BaCuGa3 (space group I4mm), +2.4% biaxial strain in the (001) plane, other dimensions held | DFT-r2SCAN | DOS within ~0.2 eV of E_F 0.411 states/eV per atom | energy relative to the unstrained structure 9.273 meV atom⁻¹ | mean biaxial stress (tension positive) 2.779 GPa
RuCoAg2Al6 (space group #156), biaxially strained by -1.2% in the (10-10) plane | DFT-PBEsol | DOS within ~0.2 eV of E_F 0.349 states/eV per atom | energy relative to the unstrained structure 3.561 meV atom⁻¹ | mean biaxial stress (tension positive) -3.045 GPa
HfSnMnN (space group #63) | DFT-HSE06 | DOS within ~0.2 eV of E_F 0.485 states/eV per atom
Mn2NiIn3 (space group #123) | DFT (LDA) | DOS within ~0.2 eV of E_F 0.703 states/eV per atom | spin polarisation in the vicinity of the Fermi level -24.88 % | largest atomic spin magnetic moment 3.230 μB
ZnGa5 (space group #65) | DFT-r2SCAN | DOS within ~0.2 eV of E_F 0.331 states/eV per atom
ZrNi2Si2 (space group #139), +2% biaxial strain in (001), no Poisson relaxation | DFT-PBEsol | DOS within ~0.2 eV of E_F 0.573 states/eV per atom | energy relative to the unstrained structure 12.34 meV atom⁻¹ | mean biaxial stress (tension positive) 7.110 GPa
La4CoBi2 (space group Cmmm) | HSE12 | DOS within ~0.2 eV of E_F 0.488 states/eV per atom | total-energy difference E − E_I4/mmm 77.08 meV atom⁻¹
AuPd3 (space group #65), under an applied pressure of 6 GPa | optB88-vdW | DOS within ~0.2 eV of E_F 1.475 states/eV per atom | average v_F 2.668 10⁵ m/s
Zr3MoRu2Si3 (space group #38), -0.5% [001] uniaxial strain | DFT-r2SCAN (remark: doubtful: the average over energy may be far from the value at the Fermi level itself, and can even change the other way) | DOS within ~0.2 eV of E_F 0.326 states/eV per atom
AlB2-type niobium diboride | DFT-HSE06 | DOS within ~0.2 eV of E_F 0.289 states/eV per atom | average v_F 9.655 10⁵ m/s
CoIr2Si4 (space group #12), using the CoIr2Ge4 cell parameters | optPBE-vdW | DOS within ~0.2 eV of E_F 0.338 states/eV per atom | spin polarisation in the vicinity of the Fermi level 1.10 % | largest atomic spin magnetic moment 0.417 μB
Sc4FePt (space group #123) | TM | DOS within ~0.2 eV of E_F 0.809 states/eV per atom
CrPt4Ni3 (space group #139), -3.6% [001] uniaxial strain | DFT-HSE06 | DOS within ~0.2 eV of E_F 0.357 states/eV per atom | spin polarisation in the vicinity of the Fermi level -46.94 % | largest atomic spin magnetic moment 3.027 μB
AgCu2I4 (space group P-42m), at 1 GPa | DFT-r2SCAN | DOS within ~0.2 eV of E_F 0.733 states/eV per atom
mitrofanovite Pt3Te4, under an applied pressure of 1 GPa | SOGGA | DOS within ~0.2 eV of E_F 0.312 states/eV per atom
InGa2BSb4 (space group R3m), at 1 GPa | DFT-r2SCAN | DOS within ~0.2 eV of E_F 0.059 states/eV per atom
rocksalt uranium monoantimonide | MS0 | DOS within ~0.2 eV of E_F 2.910 states/eV per atom | average v_F 0.940 10⁵ m/s | spin polarisation in the vicinity of the Fermi level 87.26 % | largest atomic spin magnetic moment 2.429 μB; vs experimental value: ordered moment 2.82 μB (rock-salt, for U, neutron scattering)
MnRhAs (space group #189), ferromagnetic alignment | PBEsol+SOC | DOS within ~0.2 eV of E_F 0.480 states/eV per atom | largest atomic spin magnetic moment 3.266 μB | max. abs. orbital moment on a single atom 0.019 μB; vs experimental value: MnRhAs (hexagonal Fe2P-type, P-62m): ordered moment 3.55 μB (for Mn, 6 K, neutron diffraction)
DyCu2Sn2 (space group #139) | DFT-PBEsol (remark: doubtful) | DOS within ~0.2 eV of E_F 1.705 states/eV per atom
yttrium hexaboride (YB6) (space group #221), biaxially strained by -2% in the (110) plane | DFT-r2SCAN | DOS within ~0.2 eV of E_F 0.114 states/eV per atom | energy relative to the unstrained structure 8.263 meV atom⁻¹ | mean biaxial stress (tension positive) -6.850 GPa
NbSnPtS6 (space group #156) | TASK | DOS within ~0.2 eV of E_F 0.247 states/eV per atom
LaPtPdAl2 (space group #129) | DFT-PBEsol | DOS within ~0.2 eV of E_F 0.752 states/eV per atom
Ti6IrBi (space group #200), under an applied pressure of 6 GPa | DFT-r2SCAN | DOS within ~0.2 eV of E_F 0.978 states/eV per atom
vanadium(II) sulfide (VS) (space group #109) | vdW-DF3-opt2 | DOS within ~0.2 eV of E_F 0.868 states/eV per atom | average v_F 2.684 10⁵ m/s